When a sheet of AlAsSiS (P3m1) (1 layer) is calculated with HSEsol (remark: doubtful), the E_vac − E_CBM is 3.88 eV. When zinc at the silver position in Au5Ag (P-6m2) (1 in every 4 substituted) is calculated with rMS-RPBEl, the density of states N(E) averaged over approximately EF ± 0.4 eV is 0.312 states/eV per atom. We ran LDA on Ir substituting for Ni in Ti2Ni (Fd-3m) (1 in 8) and found that its density of states N(E) averaged over approximately EF ± 0.4 eV is 1.399 states/eV per atom. When KCd4As3 (R-3m) is calculated with r²SCAN, the lattice parameter along the a axis is 4.499 Å and the lattice constant c is 36.19 Å. When it is measured, a = 4.471, c = 35.91 Å (200 K, diffraction). When Heusler MnCo2Ge is calculated with PBEsol, the density of states N(E) averaged over approximately EF ± 0.4 eV is 0.412 states/eV per atom, the spin polarization near EF is 60.50 % and the largest single-site spin moment (m_max) is 2.902 Bohr magnetons. Experiment gives MnCo2Ge (Fm-3m) an ordered moment of 3.25 μB (for Mn, XMCD). We ran r²SCAN+SOC on PdAu4Ag3 (I4/mmm) and found that its density of states N(E) averaged over approximately EF ± 0.2 eV is 0.298 states/eV per atom. We ran PBEsol on a neutral Fe-on-Pt antisite (next to 4 Fe, 4 Ni and 4 Pt) in FePt4Ni3 (P4mm) (32-atom cell) and found that its density of states N(E) averaged over approximately EF ± 0.4 eV is 1.206 states/eV per atom, its spin polarization near EF is -33.82 %, its net spin magnetisation per cell is 27.05 Bohr magnetons and its largest single-site spin moment (m_max) is 2.998 Bohr magnetons. We ran PBEsol on a neutral missing cadmium atom (site 1 of 3) in ordered Mg0.5Cd0.5S0.5Se0.5 (P3m1) (pure-element reservoirs, 48-atom supercell) (remark: doubtful) and found that its defect formation energy is 3.46 eV. When LaNiCu2 (P-1) is calculated with PBEsol, the calculated band gap is 0.00 eV. We ran r²SCAN+D3(BJ)-ATM+SOC on Bi substituting for Se in NbW3S6Se2 (Imm2) (1 in 4) and found that its density of states N(E) averaged over approximately EF ± 0.4 eV is 0.338 states/eV per atom. We ran HSE06 on ordered Mg0.2Zn0.8Se0.8Te0.2 (Imm2) and found that its calculated band gap is 2.13 eV. We ran r²SCAN on Ru substituting for Cu in chalcopyrite CuBSe2 (I-42d) (1 in 8) and found that its lattice parameter along the a axis is 5.336 Å, its lattice constant c is 9.542 Å, its average bond length at the dopant site (4 nearest neighbors) is 2.387 Å and its relative change in volume per atom is 0.401 %.